Computed values

TaNbNi3 (space group P4mm), 1 + 1 superlattice
functional: r²SCAN
formation energy per atom: -0.24 eV per atom

NbMoAs<sub>2</sub> (space group C2), (3,3) superlattice
functional: GGA-PBEsol
formation energy per atom: -0.50 eV per atom

B11 TiAu (space group P4/nmm)
functional: r²SCAN
formation energy per atom: -0.48 eV per atom

Mg<sub>2</sub>ZnAl<sub>2</sub> (space group P2/m)
functional: MS0
remark: doubtful: it relaxed to a cell whose proportions differ from the given one's by over 8%
formation energy per atom: 0.01 eV per atom

Sc<sub>2</sub>HfZrN<sub>4</sub> (space group P4/mmm), (2,2) superlattice
functional: GGA-PBEsol
formation energy per atom: -2.10 eV per atom

ZrCuSiAs-type LaZnAsO (space group P4/nmm)
functional: SevenNet-l3i5 (machine-learned potential)
formation energy per atom: -1.89 eV per atom

Hg₂Zn₃MgTeSSe₄ (space group Cm), m/n superlattice, m = 2, n = 2
functional: PET-OMAD-S (machine-learned potential)
formation energy per atom: -0.55 eV per atom

Pb<sub>2</sub>Hg<sub>2</sub>S<sub>3</sub>Se (space group R3m)
functional: MACE-MPA-0 (machine-learned potential)
formation energy per atom: -0.25 eV per atom

WCr<sub>5</sub> (space group Cmmm)
functional: BEEF-vdW
remark: doubtful: it includes the strain energy of another functional's geometry
formation energy per atom: 0.08 eV per atom

XA-type Fe<sub>2</sub>CoSi
functional: RPA@PBEsol
remark: doubtful: it includes the strain energy of another functional's geometry
formation energy per atom: -0.30 eV per atom

Ca<sub>4</sub>Zn<sub>2</sub>Al (space group R-3m)
functional: r2SCAN+SOC
remark: doubtful: it includes the strain energy of another functional's geometry
formation energy per atom: -0.16 eV per atom

Co<sub>2</sub>Ag (space group I4/mmm)
functional: r²SCAN
remark: doubtful: it includes the strain energy of another functional's geometry
formation energy per atom: 0.30 eV per atom

B2 PdCu
functional: r²SCAN
formation energy per atom: -0.13 eV per atom
lab value: formation enthalpy -25.3 kJ/mol

TiS<sub>2</sub> (space group P6<sub>3</sub>/mmc)
functional: rev-vdW-DF2
formation energy per atom: -1.32 eV per atom
lab value: TiS2 (A (low-temperature solid), P-3m1): formation enthalpy -407.1 kJ/mol (298 K)

LiNbO3-type LiTaO<sub>3</sub>
functional: LDA
remark: doubtful: it includes the strain energy of another functional's geometry
formation energy per atom: -3.08 eV per atom
lab value: formation enthalpy -1416 kJ/mol, or -2.935 eV/atom (rhombohedral, powder, 298 K, oxide melt solution calorimetry with thermochemical cycle)

Cu<sub>5</sub>Sn (space group R32)
functional: r²SCAN
formation energy per atom: 0.05 eV per atom